Simulation summary

crystal & symmetry & system & functional & volume [Å³ per atom] & expt. \\
\hline
Hg2CuTi-type CoMn2Ge & - & +1% axial strain in the [001] direction & DFT-LDA & 11.0 & - \\
L12 Au3Pt & No. 221 & +0.5% axial strain in the [111] direction & r²SCAN & 17.0 & - \\
C & No. 166 & +0.5% axial strain in the [11-20] direction & GFN1-xTB (tight binding) & 8.6 & unstrained C (Fd-3m): volume = 5.67 Å³/atom (303 K, diffraction) \\
Ni2IrPtSi4 & No. 6 & - & MACE-MPA-0 (machine-learned potential) & 13.6 & - \\
Ga2CO & P3m1 & -0.5% uniaxial strain along [11-20] & GGA-PBEsol & 12.3 & - \\
NbHfN2 & No. 123 & - & GGA-PBEsol & 10.9 & - \\
VWS2Se2 & No. 156 & biaxially strained by -2% in the (0001) plane & PBE+D3(BJ) & 17.7 & - \\
LaYCo4P4 & C2/m & -2% biaxial strain in the (001) plane & GGA-PBE & 14.3 & - \\